Simulation summary

zinc-blende MgSe (F-43m), biaxially strained by -0.8% in the (001) plane | r2SCAN meta-GGA | calculated minimum direct band gap: 3.344 eV [measured: unstrained MgSe (zinc blende, F-43m): band gap = 4.05 eV (300 K)]
RbCdAs (P4/nmm), on the lattice of KCdAs | HSE06 hybrid DFT | calculated minimum direct band gap: 1.226 eV
CrSi2 (P6422) | r2SCAN meta-GGA | calculated minimum direct band gap: 0.793 eV [measured: smallest direct gap = 0.67 eV (optical absorption)]
Mg2CdHgZn2Te6 (P2), +1.2% biaxial strain in the (001) plane | TPSSh | calculated minimum direct band gap: 1.152 eV
MoBaSe4 (I41/a) | HSE06@PBE | calculated minimum direct band gap: 1.482 eV
InNa3I2Cl4 (P-1), biaxially strained by +3% in the (001) plane | HSE06 hybrid DFT | calculated minimum direct band gap: 3.113 eV | strain energy: 4.129 meV per atom | average in-plane stress (tensile positive): 0.692 GPa
AuAsS2 (Cm), on the lattice of AuPS2 | HSE06+D3(BJ) | calculated minimum direct band gap: 1.049 eV
MgCaSe2 (R-3m) | HSE06 hybrid DFT | calculated minimum direct band gap: 3.613 eV
ZnGa2Te4 (P-42m), on the lattice of ZnAl2Te4 | HSE06 hybrid DFT | calculated minimum direct band gap: 1.415 eV [measured: unstrained ZnGa2Te4 (defect chalcopyrite, I-4): band gap = 1.35 eV (298 K, structure assignment uncertain)]
ordered PtS0.5Se0.5 (P-4m2), [110] axis strained by -3%, remaining dimensions unchanged | WC | calculated minimum direct band gap: 0.225 eV
In2BiSbTe6 (Pm), biaxially strained by -3% in the (001) plane | HSE06+D3(BJ) | calculated minimum direct band gap: 0.561 eV
MgCdBaTe3 (Cmcm) | DD-PBE0 | calculated minimum direct band gap: 1.663 eV
Ga3BP4 (R3m) | r2SCAN+D4 | calculated minimum direct band gap: 1.038 eV
MgCsSbBr6 (P312) | HSE06 hybrid DFT | calculated minimum direct band gap: 3.878 eV
GeBiF5 (C2/c) | DFT (PBEsol) | calculated minimum direct band gap: 2.870 eV
Zr3Cd2O8 (C2/m) | HISS+SOC | calculated minimum direct band gap: 5.824 eV
KSrSb (P4/nmm), on the lattice of KCaSb | r2SCAN0 | calculated minimum direct band gap: 2.991 eV | optical transition energy (median): 5.183 eV
La2MgSiO6 (C2/m), in the unit cell of MgLa2TiO6 | MS1 | calculated minimum direct band gap: 4.557 eV
ordered Sr0.25Ca0.75O (Pm-3m) | HISS+SOC | calculated minimum direct band gap: 5.835 eV
ZrTlLiF6 (P312) | HSE06 hybrid DFT | calculated minimum direct band gap: 6.987 eV
ZnTeO4 (P2/c), at 12 GPa | RS-DDH | calculated minimum direct band gap: 4.085 eV
Rb2NaRhF6 (Fm-3m) | DFT (PBEsol) | calculated minimum direct band gap: 1.913 eV
BiSBr (P21/m), biaxially strained by +1.6% in the (100) plane | DFT-LDA | calculated minimum direct band gap: 1.581 eV [measured: BiSBr (Pnma): smallest direct gap = 2.25 eV (nanostructure, optical absorption)]
ZnGeO3 (Amm2), [010] axis strained by +2.4%, remaining dimensions unchanged | r2SCAN+D3(BJ)-ATM | calculated minimum direct band gap: 2.026 eV